According to SevenNet-0 (machine-learned potential), Hf2MoN3 (space group P-3m1) has an atomic volume of 11.2 Å³ per atom. At the PBE level, tetragonal CoMoSi2 (space group P4/mmm) shows a ΔHf of -0.27 eV atom⁻¹. At the LDA level, Hf2ZrTiO8 (space group P-42m) (-0.5% biaxial strain in the (001) plane) shows an atomic volume of 10.3 Å³ per atom. At the vdW-DF-C09 level, monoclinic I2O5 (space group P21/c) ((010) in-plane biaxial strain of -3%) shows an average electron effective mass of 0.72 m_e. At the TPSS level, rhombohedral NbW (space group R-3m) shows a theoretical E_gap of 0.00 eV. According to MACE-MPA-0 (machine-learned potential), monoclinic ordered Cd0.5Zn0.5MnTe2 (space group Pm) has an atomic volume of 33.1 Å³ per atom. At the PBEsol level, rhombohedral LuO3Y (space group R3c) (under uniaxial strain of -0.75% in the [11-20] direction) shows an average strain perpendicular to the loading direction of 0.269 %. According to PBEsol, HfSiO4 (space group P21) (-2% biaxial strain in the (001) plane) has an E(ε) − E(0) of 1.289 meV atom⁻¹ and an average of the two in-plane principal stresses (tension taken as positive) of -0.490 GPa. At the r2SCAN level, monoclinic AlBN2 (space group Cm) (remark: doubtful: it includes the strain energy of another functional's geometry) shows a ΔHf of -0.37 eV atom⁻¹. According to SevenNet-l3i5 (machine-learned potential), monoclinic Mg3Pb3S4Se2 (space group Cm) has a K0 of 48 GPa. At the PBEsol level, ceria (CeO2) (space group Fm-3m) ((111) in-plane biaxial strain of +1%) shows a min. optical phonon freq. at Γ (imag. as negative) of 268.9 cm⁻¹, a ⟨ε∞⟩ of 7.843, a n_avg (long-wavelength limit, mean over directions) of 2.801 and a birefringence (ne − no) of 0.044. Experiment gives unstrained CeO2 (Fm-3m) a refractive index of 2.4. Experiment gives unstrained CeO2 (fluorite, Fm-3m) an electronic permittivity of 5.31. At the PBEsol level, cubic ordered InSb0.75P0.25 (space group P-43m) shows a ΔHf of -0.07 eV atom⁻¹. According to LDA, monoclinic CGeSi4Sn2 (space group Cm) ((001) in-plane biaxial strain of -0.75%) has an atomic volume of 19.8 Å³ per atom. At the MACE-MPA-0 (machine-learned potential) level, cubic perovskite HfO3Sn (remark: without LO-TO splitting) shows a maximum zone-center phonon frequency (no LO-TO splitting) of 552 cm⁻¹. At the PBE+D3(BJ) level, ramsdellite MnO2 (space group Pnma) (remark: not the ground state) shows a cell length a of 9.019 Å, a b-axis lattice constant of 2.867 Å, a unit-cell parameter c of 4.667 Å, a density of 4.785 g/cc, an average nearest-neighbor distance of 1.896 Å and a shortest distance between manganese and a neighbouring atom of 1.891 Å. Measurements on it find a = 9.323, b = 2.848, c = 4.453 Å (diffraction, on the paper's own axes) and a density of 4.84 g/cm³ (ramsdellite, calculated from X-ray cell). According to PBE, cubic CoLa2MnO6 (space group Fm-3m) has a largest local spin magnetic moment μ_spin of 3.151 μB. At the vdW-DF-cx level, VTaSe4 (space group P-6m2) (spins ferromagnetic) shows a magnetization M of 0.14 μB per atom. At the PET-OMAD-S (machine-learned potential) level, MgCdC12 (space group P6/mmm) shows an atomic volume of 12.7 Å³ per atom. At the PBE level, tetragonal GeHfO8Ti2 (space group P422) (remark: doubtful: it includes the strain energy of another functional's geometry) shows a ΔHf of -2.70 eV atom⁻¹. According to LDA, Mn (space group Fm-3m) (remark: doubtful) has a N(E) within ~0.2 eV of EF of 1.418 states/eV per atom, a Fermi-surface average of vF of 4.275 10⁵ m/s, a Hill shear modulus of 139.9 GPa, a polycrystalline Young's modulus (Hill) of 368.2 GPa, a c11 of 453.4 GPa and a c12 of 272.7 GPa. When Mn (I-43m) is measured, the shear modulus is 76.4 GPa and the Young's modulus is 200 GPa (293 K). According to GFN1-xTB (tight binding), trigonal C3Ge3PbSi5 (space group P3m1) has an atomic volume of 17.7 Å³ per atom. According to PBEsol, a free-standing 2D crystal of MoReS2Se2 (uniaxially strained in-plane by +4.5%, normal to a shortest lattice vector, remaining dimensions unchanged) (remark: doubtful) has a work function of 4.84 eV. At the HSE06 level, rhombohedral ordered Ge0.9Si0.1 (space group R3m) shows a theoretical minimum vertical band gap of 0.902 eV. According to PBE, rhombohedral Hg6PbSe7 (space group R3m) (fixed PbHg6S7 cell) has an average nearest-neighbor distance of 2.619 Å and a mean distance between the Se site and its first-shell neighbors of 2.630 Å. At the LDA level, a free-standing 2D crystal of Hf2Se8SnZr (both in-plane lattice constants changed by -0.5%) shows a theoretical E_gap of 0.00 eV. According to r²SCAN0, tetragonal GaN6Sc4Y (space group P4mm) has a theoretical E_gap of 1.98 eV. At the PBEsol level, InGa2N3 (space group Imm2) (at 1 GPa) shows an atomic volume of 12.5 Å³ per atom. At the HSE06@PBE level, a free-standing 2D crystal of BiSb3Se3Te3 (both in-plane lattice constants changed by +1.2%) (remark: doubtful) shows a CBM depth below vacuum of 4.27 eV. According to PBEsol, hcp Co (space group P63/mmc) (-1% biaxial strain in the (0001) plane) has a N(E) within ~0.2 eV of EF of 0.862 states/eV per atom, a spin polarisation in the vicinity of the Fermi level of -62.43 %, a largest local spin magnetic moment μ_spin of 1.562 μB and an average of the two in-plane principal stresses (tension taken as positive) of -5.380 GPa. When unstrained Co (P63/mmc) is measured, the ordered moment is 1.71 μB (powder, for Co). According to BLYP, cubic O6Pb2SnTi (space group Fm-3m) (under uniaxial strain of +1% in the [110] direction) has an E(ε) − E(0) of 0.369 meV atom⁻¹ and a σ_uniaxial (tensile > 0) of 1.026 GPa. At the PBEsol level, orthorhombic AuO6ScTi2 (space group Pmm2) (fixed AuScZr2O6 cell) shows an average nearest-neighbor distance of 1.894 Å and a mean bond length between the Ti site and its 6 nearest neighbours of 2.096 Å. According to PBEsol, rhombohedral ordered PbS0.75Se0.25 (space group R-3m) has a ΔHf of -0.55 eV atom⁻¹.